Y₂LiSb₄ (P4̄m2), at the lattice parameters of Y₂ZnSb₄
functional: DFT (r2SCAN)
avg. NN distance r_NN: 2.896 angstrom
average Li-site bond length (4 nearest neighbors): 2.620 angstrom

aluminum arsenide (AlAs) (P4₂/mnm)
functional: DFT (r2SCAN)
average volume per atom: 23.9 Å^3/atom
experimental value: AlAs (F-43m): volume 22.67 Å³/atom (diffraction)

Al₃AsSb₂ (P6₃mc)
functional: DFT (r2SCAN)
remark: without LO-TO splitting
maximum zone-center phonon frequency (no LO-TO splitting): 367 cm^-1

CoPt3O6 (Cmmm)
functional: hybrid DFT (HSE06)
remark: not the ground state
total magnetic moment per atom: 0.30 μ_B/atom

ZnIn4P4S (R3m)
functional: vdW-DF-C09
m_e*: 0.06 m_e

PdCuZnAl (F-43m)
functional: DFT (PBEsol)
elastic constant C44: 88.12 GPa
ν (Hill average): 0.385

InMnGaF₆ (P312), -1.5% equibiaxial strain in (0001)
functional: hybrid DFT (HSE06)
remark: doubtful: two programs disagree under PBEsol
calculated band-gap energy: 4.53 eV

ZnCdCl₄ (P222₁)
functional: PET-MAD-S 1.6 (machine-learned potential)
minimum optical phonon frequency ω_min at the Γ point (imaginary modes negative): 23.55 cm^-1